With DFT (PBEsol), we obtain for Ag5AuIn2 (I4/mmm) (remark: without LO-TO splitting) a highest zone-center phonon frequency of 166 cm-1. With PET-OMat-S (machine-learned potential), we obtain for Sr₂AlAu (#38) a shear modulus (Hill average) of 9.76 GPa, a Young's modulus (Hill average) of 26.55 GPa, a Poisson's ratio (Hill average) of 0.361, a longitudinal speed of sound in a polycrystal of 2.939 km/s, a transverse speed of sound in a polycrystal of 1.372 km/s and an elastic Debye temperature of 144.9 K. With r²SCAN+D3(BJ), we obtain for TiSb₂O₆F₂ (#147) a theoretical band gap of 3.34 eV. With HSE06 hybrid DFT, we obtain for CsBrF₂ (#194) a mean electron effective mass of 0.99 m_e. With DFT (PBEsol), we obtain for Sc2VZnN (P4/mmm) (remark: without LO-TO splitting) a highest zone-center phonon frequency of 677 cm-1. With DFT (PBEsol), we obtain for ordered GaAs₀.₈Sb₀.₂ (#119) a bulk modulus of 65 GPa. Calculations on TiNb₂TaC₄ (#47) with PET-MAD-S 1.6 (machine-learned potential) yield a shear modulus (Hill average) of 170.8 GPa, a Young's modulus (Hill average) of 414.4 GPa, a Poisson's ratio (Hill average) of 0.213, a longitudinal speed of sound in a polycrystal of 7.311 km/s, a transverse speed of sound in a polycrystal of 4.415 km/s and an elastic Debye temperature of 654.3 K. With PET-MAD-S 1.6 (machine-learned potential), we obtain for NbVWSi₆ (#42) (remark: without LO-TO splitting) a highest zone-center phonon frequency of 421 cm-1. With GLLB-SC, we obtain for ZnPbF₆ (#148) a theoretical band gap of 3.74 eV. Calculations on LuVS4 (C2/c) (on the lattice of LuNbS4) with SevenNet-0 (machine-learned potential) yield a lowest optical phonon at the zone centre (negative if imaginary) of 40.93 cm⁻¹. Calculations on RbO₂Cl (#63) with N12-SX yield a theoretical smallest direct gap of 4.863 eV. Calculations on Pb2Sb2O4IBr (Pm) with DFT-LDA (remark: doubtful: it relaxed to a cell whose proportions differ from the given one's by over 8%) yield a mean electron effective mass of 0.85 m_e. Calculations on NbAgGa₂ (#123) with r2SCAN meta-GGA yield a lattice constant a of 4.136 Å, a lattice constant c of 3.780 Å, a density of 8.738 g/cm³ and a mean distance to the nearest neighbour of 2.801 Å. Calculations on ordered Sn₀.₃₇₅Ge₀.₆₂₅ (#8) with r2SCAN meta-GGA yield a shortest distance from Ge to its first shell of neighbours of 2.475 Å and a longest distance from Ge to its first shell of neighbours of 2.709 Å. With MACE-MPA-0 (machine-learned potential), we obtain for YScO₂H₂ (#115) an elastic constant C44 of 66.88 GPa, a Poisson's ratio (Hill average) of 0.280, a longitudinal speed of sound in a polycrystal of 7.800 km/s, a transverse speed of sound in a polycrystal of 4.310 km/s and an elastic Debye temperature of 644.3 K. With HSEsol, we obtain for Sc₃RuAg₂ (#123) (-1% uniaxial strain along [001]) (remark: without LO-TO splitting) a highest zone-center phonon frequency of 319 cm-1. With DFT-LDA, we obtain for HfVF₆ (#225) (on the lattice of HfNbF6) a largest spin moment on one atom of 2.655 μB. Calculations on fcc iridium (+0.8% uniaxial strain along [110]) with r²SCAN+rVV10 yield a theoretical band gap of 0.00 eV. As measured, unstrained Ir (Fm-3m) has a band gap of 0 eV (a metal, no gap). Calculations on Ca₂CuB (#160) with DFT (PBEsol) yield a lowest optical phonon at the zone centre (negative if imaginary) of 122.0 cm⁻¹, a resistivity from phonons at 300 K (in the basal plane) of 22.55 μΩ cm, a resistivity from phonons at 300 K (along c) of 65.57 μΩ cm, an electron-phonon coupling constant λ of 0.333 and an electrons' mean free path at 300 K of 7.188 nm. Calculations on Ti₂Zr₃S₄Se₆ (#156) with r²SCAN+rVV10 yield a shear modulus (Hill average) of 25.10 GPa, a Young's modulus (Hill average) of 61.31 GPa, an elastic constant C11 of 126.5 GPa, an elastic constant C12 of 27.52 GPa, an elastic constant C13 of 10.15 GPa and an elastic constant C33 of 39.00 GPa. Calculations on Cd₂SnSiP₄ (#121) with HSE06 hybrid DFT yield a theoretical smallest direct gap of 0.982 eV. With MACE-MPA-0 (machine-learned potential), we obtain for W₃Mo₆Mn₂Cr (#44) a volume of 14.9 Å³/atom. With AM05, we obtain for MgCdTe2 (P-4m2) (+2.4% biaxial strain in the (001) plane, other dimensions held) an energy relative to the unstrained cell of 9.146 meV/atom and a mean in-plane stress, positive in tension of 1.715 GPa. Calculations on α-rubidium telluride (#62) with RS-DDH yield a theoretical band gap of 3.38 eV. In the lab, Rb2Te (phase not stated) shows a band gap of 3.3 eV. Calculations on KPtO₆I (#149) with DFT (PBEsol) (remark: without LO-TO splitting) yield a highest zone-center phonon frequency of 647 cm-1. Calculations on GaAl₂P₂Sb (#119) with HSE06 hybrid DFT yield a theoretical smallest direct gap of 1.825 eV. Calculations on ordered Zr₀.₅Ti₀.₅Se₂ (#10) (-1.5% biaxial strain in the (100) plane) with optB88-vdW yield a theoretical band gap of 0.00 eV. Calculations on CuHf₂Sb₃ (#115) with vdW-DF-cx yield a lowest optical phonon at the zone centre (negative if imaginary) of 62.37 cm⁻¹. With DFT-LDA, we obtain for CuAg₃Si₂Se₆ (#1) (at 1.5 GPa) a theoretical band gap of 0.43 eV. With optB88-vdW, we obtain for LaAgCdAs2 (P3m1) a theoretical band gap of 0.30 eV. With r2SCAN meta-GGA, we obtain for InAl3N3As (Pm) a volume of 14.1 Å³/atom. With HSE06 hybrid DFT, we obtain for Cs₂GeCl₅I (#107) (-0.75% biaxial strain in the (110) plane) a theoretical smallest direct gap of 2.155 eV.